First-principles data

1. ZrIrCu (space group Cmcm), at 20 GPa: SevenNet-0 (machine-learned potential) volume 15 Å³ per atom
2. CrAsSiO (space group P4/nmm): r2SCAN meta-GGA volume 18 Å³ per atom
3. Hg4STe3 (space group Amm2): PET-OMAD-S (machine-learned potential) volume 32 Å³ per atom
4. HfMg5 (space group Cmmm): HSE06 hybrid DFT volume 22 Å³ per atom
5. Co2GaGe2 (space group P-3m1): vdW-DF-cx volume 13 Å³ per atom
6. Ca4AgAs (space group P2/m): r2SCAN+D3(BJ) volume 34 Å³ per atom
7. TiPtZn (space group P4/nmm): PET-MAD-S 1.6 (machine-learned potential) volume 16 Å³ per atom
8. hafnium silicate (space group I4_1/amd), under biaxial strain of +2% in the (001) plane: DFT-LDA volume 11 Å³ per atom [expt.: unstrained HfSiO4 (I41/amd): volume = 10.73 Å³/atom (diffraction)]
9. ZrTiSi (space group I4/mmm): r2SCAN meta-GGA volume 18 Å³ per atom
10. NbGa (space group Cmcm), -1% biaxial strain in the (010) plane: SevenNet-0 (machine-learned potential) volume 17 Å³ per atom
11. MnF2Cl2 (space group P2/c), at 4.5 GPa: r2SCAN+rVV10 volume 16 Å³ per atom
12. BaSr2Al2MoO9 (space group P-3m1): r2SCAN meta-GGA volume 12 Å³ per atom